## B1 HfC, +1% (110) biaxial strain, out-of-plane dimension fixed
MS2 results
calculated band gap Eg: 0.00 eV

## rock-salt CsF in Fm-3m, +2% biaxial strain in the (001) plane
GW (G0W0@PBE) results
calculated band gap Eg: 8.15 eV
experiment: unstrained CsF (rocksalt, Fm-3m): band gap = 9.9 eV

## anatase TiO₂, biaxial ε∥ = +1.6%, (100) plane
B3LYP results
calculated band gap Eg: 3.84 eV
experiment: unstrained TiO2 (anatase, I41/amd): band gap = 3.21 eV (powder, UV-vis diffuse reflectance)

## Pb₃HfTi₂O₉ in P4mm
HSE06 results
calculated band gap Eg: 3.07 eV